{"compound": "Ga5P3As2", "space_group": "C2", "system": "-2% biaxial strain in the (010) plane", "experiment": "GaP0.6As0.4 (alloy, F-43m): smallest direct gap 2.16 eV (polycrystal, 1e+17 carriers per cm³, 300 K, electroreflectance)", "method": "r²SCAN", "calculated minimum vertical band gap [eV]": 1.878}
{"compound": "Ta3NbO10", "space_group": "P1", "method": "HSE", "calculated minimum vertical band gap [eV]": 4.622}
{"compound": "MgPbSSe", "space_group": "R3m", "system": "uniaxial strain ε = +2.4% along [0001]", "method": "DFT-LDA", "calculated minimum vertical band gap [eV]": 1.150}
{"compound": "ordered Hf0.25Zr0.75O2", "space_group": "I-42m", "system": "under biaxial strain of +1.5% in the (100) plane", "method": "GGA-PBEsol", "calculated minimum vertical band gap [eV]": 4.111}
{"compound": "C3H7NO2Se", "space_group": "P212121", "method": "HSE12s", "calculated minimum vertical band gap [eV]": 5.656}
{"compound": "C11H20N2O3", "space_group": "P1", "system": "under 2 GPa", "method": "r2SCAN+D4", "calculated minimum vertical band gap [eV]": 5.268}
{"compound": "CaTiF6", "space_group": "Fm-3m", "method": "HSE", "calculated minimum vertical band gap [eV]": 7.072}
{"compound": "C2N2", "space_group": "Pbca", "system": "under biaxial strain of +1% in the (001) plane", "method": "DFT-LDA", "calculated minimum vertical band gap [eV]": 4.756}
{"compound": "GeSb2Te4", "space_group": "R3m", "system": "+2.25% shear strain between [1-100] and [0001]", "method": "BEEF-vdW", "calculated minimum vertical band gap [eV]": 0.336}
{"compound": "V2MoO8", "space_group": "Cmm2", "method": "HSE", "calculated minimum vertical band gap [eV]": 2.557}
{"compound": "In4Al3N7", "space_group": "R3m", "system": "on the lattice of Sc4Al3N7", "method": "r2SCAN+rVV10", "calculated minimum vertical band gap [eV]": 2.417}
{"compound": "PtZnC4N4", "space_group": "P42/mcm", "system": "under 3 GPa", "method": "SCAN+rVV10", "calculated minimum vertical band gap [eV]": 3.887}
{"compound": "CaZn2O3", "space_group": "Immm", "system": "under 10 GPa", "method": "B3LYP", "calculated minimum vertical band gap [eV]": 4.325}
{"compound": "γ-nitrogen (N)", "system": "under 4 GPa", "experiment": "N2 (Pa-3): optical gap 8.5 eV (film, 6 K, VUV absorption)", "method": "MVS", "calculated minimum vertical band gap [eV]": 7.163}
{"compound": "TiPt2Se6", "space_group": "C2/m", "system": "constrained to the SnPt2Se6 lattice", "method": "HSE06+D3(BJ)", "calculated minimum vertical band gap [eV]": 0.916}
{"compound": "TlPtSbO6", "space_group": "P312", "method": "HSE", "calculated minimum vertical band gap [eV]": 2.054}